Computed values

CuYb$_{2}$BaO$_{5}$ (No. 62) | B3LYP | electronic permittivity: 4.30
YbKSiS$_{4}$ (No. 4) | AM05 | magnetic moment: 0.14 μB per atom
L12 IrMn$_{3}$ (No. 221) | revTPSS | lattice constant a: 3.650 Å; vs experiment: a = 3.82 Å (cubic, paramagnetic state)
LiMgVO4 (Cmcm) | HSEsol | volume: 10.5 Å³ per atom; vs experiment: volume = 10.80 Å³/atom (293 K, diffraction)
cubic mercury difluoride | r2SCAN0 | volume: 13.9 Å³ per atom; vs experiment: volume = 14.17 Å³/atom (diffraction)
In$_{2}$Na$_{2}$GeSe$_{6}$ (No. 9), on the r2SCAN+rVV10 structure | r2SCAN with spin-orbit coupling | theoretical band gap: 1.78 eV; vs experiment: band gap = 2.47 eV (monoclinic)
In$_{2}$Na$_{2}$GeS$_{6}$ (No. 9), on the r2SCAN+rVV10 structure | r2SCAN0 | theoretical least direct gap: 4.34 eV; vs experiment: band gap = 3.17 eV (powder, 298 K, UV-vis diffuse reflectance)
KNb3O8 (Cmcm), on the r2SCAN structure | TASK | theoretical band gap: 3.60 eV; vs experiment: optical gap = 3.06 eV (solid-state synthesis, photocatalyst powder)
ZrSiO4 (I41/amd), on the r2SCAN structure | r2SCAN with independent particles and HSE06's gap, at 589 nm | refractive index: 1.91 | birefringence: 0.0591; vs experiment: refractive index = 1.923 (zircon, at 589 nm, approximate), size of the birefringence = 0.062 (zircon, at 589 nm, mean value, natural mineral)
tetragonal caesium superoxide | vdW-DF2 (remark: in its own antiferromagnetic order) | magnetic moment: 0.00 μB per atom
vacancy-ordered double perovskite rubidium hexabromotellurate(IV) | PBE0 | theoretical band gap: 3.32 eV; vs experiment: band gap = 2.19 eV (experimental optical value tabulated in a review)
ErSi (erbium monosilicide) (No. 63) | PBE | lattice constant a: 4.231 Å | lattice constant b: 10.436 Å; vs experiment: a = 4.195, b = 10.353, c = 3.779 Å (diffraction, on the paper's own axes)
geversite (platinum diantimonide) | HSE06 | theoretical least direct gap: 0.31 eV; vs experiment: smallest direct gap = 0.4 eV
jamesonite (FePb$_{4}$Sb$_{6}$S$_{14}$) | BLYP (remark: it relaxed far from the starting structure) | formation energy: -0.35 eV per atom
Pb4(BO3)2(SO4) (P21/c), on the r2SCAN structure | DD-RSH-CAM with spin-orbit coupling | theoretical least direct gap: 5.27 eV; vs experiment: band gap = 4.03 eV (monoclinic)
α-tellurium(IV) oxide (No. 92) | r2SCAN | formation energy: -1.08 eV per atom; vs experiment: formation enthalpy = -322.7 kJ/mol (298.15 K)
gamma-CuI (F-43m) | OFR2 | isotropic shear modulus: 16.0 GPa | isotropic Young's modulus: 43.1 GPa | isotropic Poisson's ratio: 0.350 | elastic constant C11: 60.2 GPa | elastic constant C12: 41.8 GPa | elastic constant C13: 41.8 GPa; vs experiment: C11 = 45.1 GPa (sphalerite), C12 = 30.7 GPa (sphalerite)
tetragonal lanthanum oxide chloride | HSE06 | volume: 19.6 Å³ per atom; vs experiment: volume = 19.46 Å³/atom (diffraction)
Be$_{4}$B (tetraberyllium boride) (No. 129) | r2SCAN | isotropic shear modulus: 160 GPa | isotropic Young's modulus: 348 GPa | isotropic Poisson's ratio: 0.0869 | elastic constant C11: 385 GPa | elastic constant C12: -16.5 GPa | elastic constant C13: 50.4 GPa; vs experiment: shear modulus = 135 GPa (ceramic, contains BeO and BeB2 impurities, some porosity), Poisson's ratio = 0.094 (ceramic, 1.5% voids)
RbH$_{3}$Se$_{2}$O$_{6}$ (No. 19) | HSE06 | volume: 14.7 Å³ per atom; vs experiment: volume = 13.84 Å³/atom (diffraction)
SnGeS3 (P21/c), on the r2SCAN+rVV10 structure | PBEsol-1/2 | theoretical band gap: 2.29 eV; vs experiment: band gap = 2.23 eV
wurtzite-derived zinc silicon nitride, on the r2SCAN structure | HSE06 | theoretical least direct gap: 5.17 eV
β-magnesium molybdate | r2SCAN+rVV10 | lattice constant a: 10.253 Å | lattice constant b: 9.233 Å | lattice constant c: 7.027 Å | cell angle β: 107.36 degrees
Ru2MnGe (Fm-3m) | PBE | formation energy: -0.24 eV per atom
LBO (LBO) | HSE06 | lattice constant a: 8.428 Å | lattice constant b: 7.339 Å | lattice constant c: 5.196 Å; vs experiment: a = 8.511, b = 7.411, c = 5.173 Å (298 K, diffraction, on the paper's own axes)
half-Heusler SnCoTi | MACE-MPA-0 (a learned potential that was trained on PBE), at its own relaxed structure and not DFT's | volume: 17.2 Å³ per atom; vs experiment: volume = 18.08 Å³/atom (diffraction)
LaCuOTe (P4/nmm), on the r2SCAN structure | r2SCANh | theoretical band gap: 2.15 eV; vs experiment: band gap = 2.31 eV (P4/nmm, 298 K, bulk)
WOCl$_{4}$ (tungsten tetrachloride oxide) (No. 79) | r2SCAN+D4 | formation energy: -1.43 eV per atom; vs experiment: formation enthalpy = -671.1 kJ/mol (tetragonal, 298 K)
rocksalt calcium monotelluride (No. 225) | r2SCAN-L | volume: 32.1 Å³ per atom; vs experiment: volume = 31.93 Å³/atom (diffraction)
marcasite-type iron diselenide (No. 58) | r2SCAN+D4 | volume: 16.3 Å³ per atom; vs experiment: volume = 16.52 Å³/atom (198 K, diffraction)
Ba$_{2}$RbP$_{5}$O$_{15}$ (No. 7) | PBEsol | lattice constant a: 8.692 Å | lattice constant b: 7.325 Å | lattice constant c: 13.897 Å
zinc aluminate spinel | PBEsol | volume: 9.5 Å³ per atom; vs experiment: volume = 9.46 Å³/atom (diffraction)